Computed values

| Crystal | Symmetry | Case | experiment | Theory | Remark | Result |
|---|---|---|---|---|---|---|
| L11 PtPd | R-3m | - | - | GGA-PBEsol | - | formation energy from the elements -0.04 eV atom⁻¹ |
| W₃Si₂ | P4/mbm, no. 127 | - | - | r²SCAN | - | average volume per atom 14.3 Å^3/atom |
| hexagonal Mn₃Ge | - | biaxially strained by +2.4% in the (112̄0) plane, cell otherwise fixed | unstrained Mn3Ge (hexagonal, P63/mmc): ordered moment = 2 μB (for Mn, neutron diffraction) | r²SCAN+rVV10 | - | density of states N(E) averaged over approximately E_F ± 0.2 eV 0.778 states/eV per atom; spin polarization near E_F -42.05 %; largest atomic spin magnetic moment 3.730 Bohr magnetons |
| LaNiO₂ | P4/mmm, no. 123 | biaxially strained by -2.4% in the (001) plane, cell otherwise fixed | - | DFT-LDA | - | net magnetic moment μ 0.00 μB per atom |
| SrCaSi | P42/mmc | - | - | r²SCAN | without LO-TO splitting | maximum zone-center phonon frequency (no LO-TO splitting) 233 cm^-1 |
| Cu₂InScO₄ | P2/m, no. 10 | in the unit cell of Cu₂InAlO₄ | - | HSE | - | calculated band gap 3.08 eV |
| chalcopyrite MgSiP2 | I-42d | - | volume = 20.65 Å³/atom (diffraction) | r²SCAN | - | average volume per atom 20.9 Å^3/atom |
| KLiO | Cmce | +0.75% shear strain between [100] and [010] | - | LDA (VWN) | - | calculated minimum direct band gap 2.526 eV |
| Ti₂Zn | P6₃/mmc, no. 194 | - | - | GGA-PBEsol | - | basal-plane ρλ 12.07 10⁻¹⁶ Ω m²; ρ_0 × λ (∥ c) 5.753 10⁻¹⁶ Ω m²; Poisson's ratio (Voigt–Reuss–Hill average) 0.323; isotropic aggregate V_P 5.720 km/s; transverse sound velocity v_t of the polycrystalline aggregate 2.926 km/s; Debye temperature Θ_D from the average sound velocity 391.0 K |
| Zn₂As₂O₇ | C2/c, no. 15 | - | - | r²SCAN+D3(BJ) | - | mean electronic dielectric constant ε_∞ 3.365; orientationally averaged refractive index in the long-wavelength limit 1.834 |
| NaScTe₂ | R3̄m, no. 166 | - | - | PET-OMat-S (machine-learned potential) | - | lowest zone-center optical phonon frequency (negative if imaginary) 87.85 cm^-1; mean κ_lat (T = 300 K) 1.879 W/mK; κ_L perpendicular to c at room temperature 2.292 W/mK; lattice contribution to the c-axis thermal conductivity at room temperature 1.054 W/mK; average lattice thermal conductivity of the isotopically pure crystal at room temperature 1.898 W/mK |
| Mn3Rh | Pm-3m | +0.75% biaxial strain in the (001) plane | - | GGA-PBEsol | doubtful | net magnetic moment μ 0.31 μB per atom |
| Cu2O | Pn-3m | +2.25% uniaxial strain along [111] | unstrained Cu2O (cuprite, Pn-3m): band gap = 2.0 eV | N12 | - | calculated minimum direct band gap 0.576 eV |
| InAl₄NAs₄ | R3m, no. 160 | - | - | vdW-DF | doubtful: it includes the strain energy of another functional's geometry | formation energy from the elements -0.48 eV atom⁻¹ |
| Mg₄LaY | F4̄3m, no. 216 | -1.5% biaxial strain parallel to (110) | - | GGA-PBEsol | - | lowest zone-center optical phonon frequency (negative if imaginary) 68.95 cm^-1 |
| Zn₃SeTe₂ | I4̄m2, no. 119 | - | - | DFT-LDA | without LO-TO splitting | maximum zone-center phonon frequency (no LO-TO splitting) 227 cm^-1 |